| Formula | System | Theory | Remark | Highest zone-center phonon [cm⁻¹] | measured |
|---|---|---|---|---|---|
| epsilon-InSe | -1.6% (0001) biaxial strain | PET-OMAD-S+D3(BJ) (machine-learned potential) | without LO-TO splitting | 237 | unstrained InSe (P-6m2): highest zone-centre phonon 226 cm⁻¹ (Raman scattering) |